{"compound": "zinc-blende InSb", "space_group": "F4̄3m, no. 216", "system": "[110] axis strained uniaxially by -1%", "method": "HISS", "volume [Å³ per atom]": 34.2, "lab value": "unstrained InSb (F-43m): volume = 33.85 Å³/atom (diffraction)"}